trigonal Nb<sub>3</sub>CrAl<sub>2</sub>C<sub>2</sub> [P3m1] was studied in PBEsol, where its theoretical energy gap equals 0.0 eV. tetragonal Pt<sub>5</sub>PbP [P4/mmm] was studied in MACE-MPA-0 (machine-learned potential), where its formation energy per atom equals -0.3 eV per atom. orthorhombic Pd<sub>2</sub>Bi [Cmc2<sub>1</sub>] was studied in r2SCAN, where its DOS within ~0.4 eV of E<sub>F</sub> equals 0.350 states/eV per atom, its Voigt–Reuss–Hill shear modulus equals 26.60 GPa, its polycrystalline Young's modulus (Hill) equals 74.11 GPa, its Poisson's ratio from the Hill-averaged bulk and shear moduli equals 0.393, its polycrystalline longitudinal sound velocity equals 3.509 km s⁻¹ and its transverse elastic wave velocity in the polycrystal equals 1.473 km s⁻¹. Within MACE-MPA-0 (machine-learned potential), hexagonal Rb<sub>2</sub>KAs [P6<sub>3</sub>/mmc] is found to have a Voigt–Reuss–Hill shear modulus of 6.89 GPa, a polycrystalline Young's modulus (Hill) of 17.76 GPa, an elastic stiffness constant C<sub>11</sub> of 26.50 GPa, an elastic stiffness constant C<sub>12</sub> of 13.09 GPa, an elastic stiffness constant C<sub>13</sub> of 6.65 GPa and an elastic stiffness constant C<sub>33</sub> of 22.52 GPa. monoclinic CaLaAgSe<sub>3</sub> [P2<sub>1</sub>/m] was studied in r2SCAN, where its median optical transition energy equals 5.194 eV. cubic SrMoS<sub>3</sub> [Pm-3m] (at 3 gigapascals) was studied in HSE03, where its DOS within ~0.2 eV of E<sub>F</sub> equals 0.440 states/eV per atom. Within r2SCAN, triclinic HfZrPdS<sub>6</sub> [P1] (+2% (010) biaxial strain) is found to have a directional harmonic mean hole mass ⟨1/m<sub>h</sub>*⟩⁻¹ of 0.705 mₑ. cubic NbMo [Pm-3m] (uniaxially strained by -3% along [110], zero transverse strain) was studied in PET-OMAD-S (machine-learned potential) (remark: without LO-TO splitting), where its maximum zone-center phonon frequency (no LO-TO splitting) equals 262 cm^-1. HoNi₃B₂ [No. 191] was studied in HISS (remark: not the ground state; doubtful), where its DOS within ~0.2 eV of E<sub>F</sub> equals 0.264 states/eV per atom. Within MACE-MPA-0 (machine-learned potential), rhombohedral LuBiO<sub>2</sub> [R-3m] is found to have a formation energy per atom of -2.6 eV per atom. Within HSE06, cubic Rb<sub>4</sub>Ta<sub>3</sub>NbO<sub>12</sub> [Im-3m] (fixed K<sub>4</sub>Ta<sub>3</sub>NbO<sub>12</sub> cell) is found to have a theoretical energy gap of 3.3 eV. Within HSE06, orthorhombic YCu<sub>2</sub>BiO<sub>2</sub>Se<sub>2</sub> [Cmm2] (atomic ordering with Cmm2 symmetry) is found to have a ρ of 7.593 g cm⁻³, a mean distance to the closest neighbouring atom of 2.387 Å, a lattice parameter along the a axis of 5.505 Å, a lattice constant b of 16.50 Å and a unit-cell parameter c of 8.880 Å. monoclinic Zn<sub>2</sub>LuSbO<sub>6</sub> [C2/m] was studied in r2SCAN, where its mean distance d<sub>avg</sub> of the 5 nearest atoms from the Zn site equals 2.135 Å. Al4CO4 [Cmc21] (+2% biaxial strain in the (001) plane) was studied in HSE06, where its lattice parameter along the a axis equals 5.848 Å, its lattice constant b equals 8.723 Å, its unit-cell parameter c equals 8.941 Å, its ρ equals 2.679 g cm⁻³, its mean distance to the closest neighbouring atom equals 1.812 Å and its smallest first-neighbour distance of carbon equals 1.914 Å. In the lab, Al4CO4 (Cmc21) shows a = 5.76, b = 8.537, c = 9.121 Å (diffraction, on the paper's own axes). AgS [C2/c] was studied in PBEsol, where its B<sub>0</sub> equals 49 GPa. Within PBEsol, Mo3Pt12Al [P4/mmm] (on the lattice of Cr3Pt12Al) is found to have a DOS within ~0.4 eV of E<sub>F</sub> of 0.947 states/eV per atom, a spin polarization near E<sub>F</sub> of 11.85 % and a largest local spin magnetic moment μ<sub>spin</sub> of 1.252 μ_B.